Calculated properties

When Pt substituting for Co (site 5 of 7) in Co7NiCu4 in P3m1 (14.3% Pt) is calculated with PBEsol, the density of states within about 0.4 eV of the Fermi energy is 0.869 states/eV per atom, the spin polarisation near the Fermi level is -49.17 %, the total spin moment per cell is 10.4 μ_B and the largest single-site spin moment (m_max) is 1.768 μ_B.
We ran PBEsol on Hf₅ZrFeAs₂ in No. 38 and found that its E_form is -0.7 eV per atom.
When the (101) surface of KGaPo2 in I4/mcm (8.2 Å film) is calculated with HISS, the computed direct band gap is 2.071 eV.
When a sheet of BiSbSe₃ in No. 31 (2 layers) is calculated with r2SCAN+D4, the directional harmonic mean hole mass ⟨1/mh*⟩⁻¹ is 0.704 mₑ.
We ran MACE-MPA-0+D3(BJ) (machine-learned potential) on the (110) surface of Sr4CaO5 in I4/m (11.3 Å film) and found that its E_surf is 1.2 J/m2.
When MoCoNiSi₃ in No. 6 is calculated with SCAN+rVV10 (remark: doubtful: it includes the strain energy of another functional's geometry), the E_form is -0.3 eV per atom.
We ran OFR2 on In incorporated on the Si sublattice in naquite (iron monosilicide) (1 in 16) (remark: doubtful: the moment doesn't fit the electron count, so bands are partly filled on this k-mesh) and found that its total spin moment per cell is 14.09 μ_B and its largest single-site spin moment (m_max) is 1.161 μ_B.
In experiments on ZnPbF6 (R-3), the volume is 13.86 Å³/atom (diffraction). When ZnPbF₆ in No. 148 is calculated with PBEsol, the atomic volume is 14 Å3/atom.
We ran HISS+SOC on the (1 0 0) face of YAlN₂ in No. 33 (11.9 Å film) (remark: doubtful: it includes the strain energy of another functional's geometry) and found that its E_surf is 1.5 J/m2.
We ran HISS on Mg₃CdZn₃O₇ in No. 8 and found that its computed largest gap near EF is 3.731 eV and its computed E_LUMO − E_HOMO is 3.731 eV.
Measurements on BaAg2GeS4 (I-42m) find a volume of 23.36 Å³/atom (diffraction). When BaAg₂GeS₄ in No. 23 is calculated with PET-OMat-S (machine-learned potential), the atomic volume is 25 Å3/atom.
When the (0 1 0) face of Sc₆Se₅S in No. 12 (17.1 Å film) is calculated with SevenNet-l3i5 (machine-learned potential), the E_surf is 0.7 J/m2.